Simulation summary

With MACE-MPA-0 (machine-learned potential), we obtain for rhombohedral cadmium zirconate (space group R3c) (uniaxially strained by +3% along [1-100]) an E_strain of 6.270 meV atom⁻¹ and a σ_uniaxial (tensile > 0) of 4.979 GPa.
Calculations on tetragonal cadmium chloride (space group P-4m2) with PBE+D3 yield a mean high-frequency relative permittivity of 3.182, an orientationally averaged refractive index in the long-wavelength limit of 1.784 and a ne − no of -0.072. Experiment gives CdCl2 (R-3m) a refractive index of 1.85 (at 589 nm, middle principal value).
Calculations on perovskite potassium tantalate with PBE (remark: without LO-TO splitting) yield a highest Γ-point phonon frequency of 510 cm-1. Experiment gives it a highest zone-centre phonon of 546 cm⁻¹ (single crystal, 300 K, hyper-Raman scattering).
Calculations on CoNi2Cu2 (space group R-3m) (-1.5% biaxial strain in the (0001) plane) with PBEsol yield a magnetic moment per atom of 0.53 μ_B/atom.
With GW (G0W0 from PBE), we obtain for 1T-HfSe2 (space group P-3m1) a calculated minimum vertical band gap of 2.127 eV. As measured, it has a smallest direct gap of 2.02 eV (1T, reflectivity).
Calculations on a 2D sheet of WPI (+1.5% in-plane biaxial strain) with LDA yield a calculated band gap of 0.00 eV.
With LDA, we obtain for monoclinic In3Sc2YN6 (space group Cm) a direction-averaged hole mass mh (harmonic mean) of 0.560 m_0.
With PBE, we obtain for orthorhombic NbTa2N3 (space group Imm2) (Imm2-ordered, unlike-pair fraction 50%) a volume of 10.9 A^3/atom.
Calculations on a sheet of Hf3NbSe8 with PBE yield a D(E) averaged from about 0.2 eV below to about 0.2 eV above EF of 0.382 states/eV per atom.
Calculations on cubic scandium fluoride with GW (G0W0 from PBE) yield a calculated band gap of 10.89 eV.
Calculations on monoclinic WZrO5 (space group Pm) (-1% (001) biaxial strain) with BLYP yield a calculated band gap of 0.87 eV.
Calculations on monoclinic niobium pentoxide (space group P2/m) with GLLB-SC yield a calculated band gap of 3.81 eV. Measurements on it find a band gap of 3.1 eV (monoclinic, powder, diffuse reflectance spectroscopy).
Calculations on tetragonal CrNb2Hf2N5 (space group I4/mmm) (+1.2% (001) biaxial strain) with r²SCAN yield a calculated band gap of 0.00 eV.
With WC, we obtain for monoclinic SnNiAg2 (space group Pm) (+3.6% (001) biaxial strain) a D(E) averaged from about 0.2 eV below to about 0.2 eV above EF of 0.409 states/eV per atom.
With SevenNet-l3i5 (machine-learned potential), we obtain for orthorhombic CrThSe3 (space group Cmcm) a lowest optical phonon frequency at Γ (imaginary shown as negative) of 50.37 cm-1.
With PBE, we obtain for tetragonal Cu2Zn (space group I4/mmm) (+2% (001) biaxial strain) a D(E) averaged from about 0.2 eV below to about 0.2 eV above EF of 0.301 states/eV per atom, an average vF of 11.49 10⁵ m/s and a half-trace of the in-plane stress tensor (compression negative) of 0.278 GPa.